First-principles data

| Crystal | Space group | Case | Method | Computed widest gap near the Fermi level [eV] | Computed gap between filled and empty levels [eV] | experiment |
|---|---|---|---|---|---|---|
| ordered Sn0.0625Ge0.0625Si0.875 | P-42m, tetragonal | - | PBE0 | 1.560 | 1.560 | - |
| argutite (GeO2) | - | neutral V_O, 24-atom cell | LDA | 1.092 | 1.092 | undoped GeO2 (rutile, P42/mnm): band gap 4.68 eV (10 K, optical absorption) |